[AM05] scandium monosilicide [#63], using the YSi cell parameters: electronic density of states near the Fermi level (within about 0.2 eV) = 0.603 states/eV per atom, avg. Fermi velocity v_F = 3.777 10⁵ m/s
[LDA] TaAuPtPd [I-4m2]: enthalpy of formation = -0.4 eV per atom
[GGA-PBEsol] vanadium aluminium carbide MAX phase [#194], -1.5% biaxial strain parallel to (11-20): V/N = 11 A^3/atom
[PET-MAD-S 1.6+D3(BJ) (machine-learned potential)] ZnCd₅Se₃STe₂ [#8]: compression modulus = 49 GPa
[GGA-PBEsol] InNaS₂ [#156]: V/N = 23 A^3/atom; vs measured: InNaS2 (R-3m): volume 20.76 Å³/atom (diffraction)
[r²SCAN] Mn₄PdCo₃ [#229]: V/N = 12 A^3/atom
[OFR2] WNb5C6 [P-6m2]: enthalpy of formation = -0.3 eV per atom
[GGA-PBEsol] ZnPd₃In₂ [#123]: V/N = 16 A^3/atom